Simulation summary

- Ca2SnO4 (Pbam), +3% biaxial strain in the (001) plane, other dimensions held: HSE06 calculated minimum direct energy gap 4.291 eV, E_strained − E_unstrained 20.26 meV per atom, ⟨σ_∥⟩ (tension positive) 7.977 GPa [measured: unstrained Ca2SnO4 (Pbam): band gap 5.05 eV]
- LuZnSbO (P4/nmm, tetragonal): WC (remark: doubtful: the gap is so narrow that the bands may be crossed or inverted) calculated minimum direct energy gap 0.808 eV
- paraelectric LiTaO₃: r2SCANh calculated minimum direct energy gap 4.638 eV [measured: LiTaO3 (R3c): smallest direct gap 4.9 eV (298 K)]
- triclinic CaGe₂O₅, at a pressure of 3 GPa: HSE06 calculated minimum direct energy gap 4.876 eV
- In₂Al₅As₆Sb (R3m, rhombohedral): HSE06 calculated minimum direct energy gap 0.382 eV
- Mg2Pb2SSe3 (P3m1): M05-2X calculated minimum direct energy gap 4.335 eV
- TaNbI₆Br₂ (C2, monoclinic), uniaxially strained by -0.75% along [010]: MN12-SX calculated minimum direct energy gap 1.007 eV
- cubic Si₃N₄: DD-RSH-CAM calculated minimum direct energy gap 5.506 eV, median of the energy distribution of optical transitions 12.62 eV [measured: band gap 4.8 eV (c (cubic))]
- CIF3 (Cmc21), -0.75% biaxial strain in the (010) plane: rev-vdW-DF2 calculated minimum direct energy gap 3.055 eV
- Ga₆PAs₅ (C2, monoclinic), +3% [100] uniaxial strain, lateral dimensions fixed: DD-RSH-CAM calculated minimum direct energy gap 1.226 eV
- InSe (C2/m, monoclinic), under biaxial strain of -0.5% in the (100) plane: HSE06+D3 (remark: doubtful: the k-points may have missed a band edge, or a crossing of bands) calculated minimum direct energy gap 2.231 eV [measured: unstrained InSe (rhombohedral, R3m): smallest direct gap 1.35 eV]
- C₄H₈N₂O₂Se (P1̄, triclinic), under biaxial strain of -1% in the (010) plane: rVV10 calculated minimum direct energy gap 2.292 eV
- MgZn4S3Se2 (I-4m2): DD-r2SCANH calculated minimum direct energy gap 3.663 eV
- Ga₃AlPAs₃ (Pmm2, orthorhombic): vdW-DF2 calculated minimum direct energy gap 0.855 eV
- BeP₂ (P2₁/c, monoclinic), at a pressure of 5 GPa: PBEsol0 calculated minimum direct energy gap 2.376 eV
- C28H16N2 (C2/c): LDA calculated minimum direct energy gap 1.476 eV
- C₈H₁₀N₁₄O₄ (P1̄, triclinic), under biaxial strain of -1% in the (001) plane: HSE06+D3 calculated minimum direct energy gap 3.384 eV
- LiNbO3-type TiMnO₃: LDA calculated minimum direct energy gap 1.149 eV
- Na6Si2O7 (C2/m): PBEsol calculated minimum direct energy gap 2.592 eV
- C44H34N2O6 (P-1): LDA calculated minimum direct energy gap 0.951 eV
- InGaAl₈As₄Sb₆ (Pm, monoclinic): OFR2 calculated minimum direct energy gap 0.163 eV
- Hg2GeTe4 (I-4): Hartree-Fock calculated minimum direct energy gap 6.018 eV [measured: band gap 0.4 eV (polycrystal, Goldsmid-Sharp estimate from the measured Seebeck maximum)]
- MgCdSeTe (R3m), +1% biaxial strain in the (10-10) plane: GW (G₀W₀@r2SCAN) calculated minimum direct energy gap 2.053 eV
- C₂H₃As (Cmc2₁, orthorhombic): HSE06+D3 calculated minimum direct energy gap 4.075 eV
- SrTa₄O₁₁ (P6₃22, hexagonal), at a pressure of 4 GPa: ωB97X calculated minimum direct energy gap 10.41 eV
- RbYbSe₂ (R3̄m, rhombohedral): r2SCAN (remark: 4f levels left out) calculated minimum direct energy gap 3.235 eV
- CsPbBr₃ (R3̄c, rhombohedral): DD-RSH-CAM calculated minimum direct energy gap 3.402 eV
- Rb₂Cu₂TiS₄ (P4₂/mcm, tetragonal), under biaxial strain of +1% in the (001) plane: HSE06 calculated minimum direct energy gap 3.010 eV
- Ga6AlN2As5 (Cm): HSE06 calculated minimum direct energy gap 0.886 eV
- CdP₂ (Pna2₁, orthorhombic): optB88-vdW calculated minimum direct energy gap 1.779 eV [measured: CdP2 (P43212): band gap 2.02 eV (single crystal, 293 K)]
- Ga₂AlN₃ (P3m1, trigonal), under biaxial strain of +1% in the (0001) plane: PBEsol calculated minimum direct energy gap 2.352 eV [measured: Ga2AlN3 (alloy, P63mc): band gap 4.09 eV (film, photoluminescence peak)]
- FeAl2 (Fddd): HSE06 calculated minimum direct energy gap 1.289 eV